Calculated properties

We ran SevenNet-l3i5 (machine-learned potential) on Lu_Ba (10-fold site) in barium iridate (space group C2/c, monoclinic) (1 in every 6 substituted) and found that its ΔE_sub is -1.44 eV.
We ran r2SCAN meta-GGA on Rb2CdNiF6 (space group Fm-3m) (remark: not the ground state) and found that its volume is 15.2 Å3/atom.
We ran DFT (PBEsol) on a (0001)-oriented Pt₂NiCu₉ surface (space group P3̄m1, trigonal) (d_slab = 12.5 Å) and found that its calculated bandgap is 0.00 eV.
When the (110) surface of Ba2IrAuGe (space group P4/nmm) (6.5 Å film) is calculated with HSE06 hybrid DFT, the work function φ is 2.45 eV.
When silver dicyanamide (space group Pnma, orthorhombic) is calculated with HSE06 hybrid DFT, the calculated largest gap near EF is 4.615 eV and the calculated HOMO-LUMO gap is 4.615 eV.
We ran r2SCAN+rVV10 on Co_Pt in Ir₂Pt (space group Cmcm, orthorhombic) (1 in every 12 substituted) (remark: doubtful) and found that its net spin magnetic moment per cell is 3.182 μB.
When Va_N⁰ in Zr₆NO₂ (space group Pnnm, orthorhombic) (36-atom simulation cell) is calculated with r2SCAN meta-GGA, the near-Fermi-level density of states (DOS, window half-width ≈ 0.4 eV) is 0.535 states/eV per atom.
When a (100)-oriented YPt₂Cu surface (space group I4/mmm, tetragonal) (d_slab = 8.2 Å) is calculated with HSE03, the near-Fermi-level density of states (DOS, window half-width ≈ 0.2 eV) is 0.292 states/eV per atom.
We ran TASK on the (100) surface of HfAu5 (space group Cmmm) (13.0 Å film) and found that its work function φ is 4.48 eV.
We ran r2SCAN+SOC on HfTiMoSi₆ (space group P2, monoclinic) and found that its near-Fermi-level density of states (DOS, window half-width ≈ 0.4 eV) is 0.269 states/eV per atom.
When Va_Se⁰ (site 2 of 6) in TiHfTaSe₆ (space group P3m1, trigonal) (36-atom simulation cell) is calculated with r2SCAN+rVV10+SOC, the near-Fermi-level density of states (DOS, window half-width ≈ 0.4 eV) is 0.427 states/eV per atom.
When barium bromide (space group P31m, trigonal) is calculated with HSE06 hybrid DFT, the calculated largest gap near EF is 4.991 eV and the calculated HOMO-LUMO gap is 4.991 eV.
When a (110)-oriented Rb₂RhCo₂S₄ surface (space group Fmmm, orthorhombic) (d_slab = 7.4 Å) is calculated with HSE06 hybrid DFT, the magnetic moment is 0.48 μB/atom.
We ran MACE-MPA-0 (machine-learned potential) on Li₂MgCoF₆ (space group R3, rhombohedral) and found that its volume is 10.8 Å3/atom.
We ran rev-vdW-DF2 on a (010)-oriented Rb₃LuF₆ surface (space group C2/m, monoclinic) (d_slab = 13.1 Å) (remark: doubtful: it includes the strain energy of another functional's geometry) and found that its surface formation energy is 0.34 J/m2.
When N_O (3-fold site) in MgNi₄O₈ (space group R3̄m, rhombohedral) (x_N = 12.5%) is calculated with AM05, the net spin magnetic moment per cell is 1 μB and the largest on-site spin moment is 0.759 μB.
We ran DFT (PBEsol) on Y₄SiPTeSe (space group P2/m, monoclinic) and found that its near-Fermi-level density of states (DOS, window half-width ≈ 0.4 eV) is 0.271 states/eV per atom, its isotropic shear modulus μ (Hill approximation) is 48.28 GPa, its polycrystalline Young's modulus (Hill) is 119.7 GPa, its maximum phonon frequency at Γ (simulation cell) is 311.5 cm⁻¹, its ΔE_mix vs. P2/m Y₄SiPSe₂ and P2/m Y₄SiPTe₂ is 13.85 meV atom⁻¹ and its ν_VRH is 0.239.
We ran r2SCAN meta-GGA on CsCl-type GdCu and found that its volume is 21.2 Å3/atom. Measurements on it find a volume of 21.47 Å³/atom (diffraction).
When a (001)-oriented lutetium phosphate surface (space group I4₁/a, tetragonal) (d_slab = 5.5 Å) is calculated with HSE06 hybrid DFT, the mean nearest-neighbour distance is 1.658 Å, the slab thickness between the outermost nuclei is 4.450 Å and the smallest interatomic separation is 1.529 Å.
When V substituting for Cu in 2H-YCuO2 (space group P63/mmc) (1 in 8) is calculated with r2SCAN+rVV10, the ΔE_sub is 0.27 eV.
We ran r2SCAN meta-GGA on a (001)-oriented Nb₁₁W surface (space group Immm, orthorhombic) (d_slab = 9.8 Å) and found that its mean nearest-neighbour distance is 2.734 Å, its slab thickness between the outermost nuclei is 7.910 Å and its smallest interatomic separation is 2.670 Å.
We ran AM05 on CsKMg₂SbAs (space group Imm2, orthorhombic) and found that its ΔEf is -0.58 eV/atom.
We ran PET-OMat-S (machine-learned potential) on the (110) surface of Ti3Se4 (space group C2/m) (16.6 Å film) and found that its surface formation energy is 0.66 J/m2.
We ran DFT (PBEsol) on substitutional boron on the zinc site in CdHg2ZnTe4 (space group P-42m) (sublattice concentration 1/4) and found that its calculated HOMO-LUMO gap is 0.000 eV.
We ran HSE06 hybrid DFT on a neutral Ti-on-Sb antisite in Ti4N2PSb (space group P-6m2) (32-atom cell, from the pure elements) (remark: doubtful: it includes the strain energy of another functional's geometry) and found that its E_f is 0.47 eV.
We ran DFT-LDA on Mn₆GeGa (space group Amm2, orthorhombic) (remark: doubtful: it includes the strain energy of another functional's geometry) and found that its ΔEf is 0.04 eV/atom.
When a (010)-oriented slab of Ca₂AlSi (film thickness ~11 Å, plane indexed on the ordered lattice, Sr replacing the outermost Ca atoms) is calculated with DFT (PBEsol), the calculated bandgap is 0.00 eV.
When a (010)-oriented Cu₂HgGeSTe₃ surface (space group Cm, monoclinic) (d_slab = 12.7 Å) is calculated with r2SCAN meta-GGA, the surface formation energy is 0.42 J/m2.
When an isolated sheet of V₃Te₂ (space group I4/mmm, tetragonal) (1-layer) is calculated with PET-OMAD-S (machine-learned potential) (remark: doubtful: it includes the strain energy of another functional's geometry), the ΔEf is -0.18 eV/atom.
We ran DFT (PBEsol) on Hᵢ⁰ in Ta₁₃W₃ (space group Amm2, orthorhombic) (32-atom host supercell, W-rich regime) and found that its E_f is -0.56 eV.
We ran PET-OMat-S (machine-learned potential) on a (112̄0)-oriented TiVN surface (space group P3m1, trigonal) (d_slab = 4.3 Å) and found that its surface formation energy is 2.62 J/m2.
When Y₂Sc₂In₂O (space group I4/mmm, tetragonal) is calculated with vdW-DF-C09, the near-Fermi-level density of states (DOS, window half-width ≈ 0.4 eV) is 0.587 states/eV per atom.